Calculated properties

With r2SCAN+U, we obtain for Sr7W16AsO48 (P1) an energy of formation of -2.35 eV/atom.
Calculations on erbium orthoferrite (ErFeO$_{3}$) (Pnma) with r2SCAN yield an energy of formation of -2.86 eV/atom. Experiment gives it a formation enthalpy of -1400 kJ/mol (298.15 K, solid-state electrochemical cells and DSC).
With r2SCAN+rVV10, we obtain for NaCuSe (P4/nmm) an energy of formation of -0.72 eV/atom.
Calculations on BiInS2 (P21/m) with r2SCAN yield an energy of formation of -0.55 eV/atom.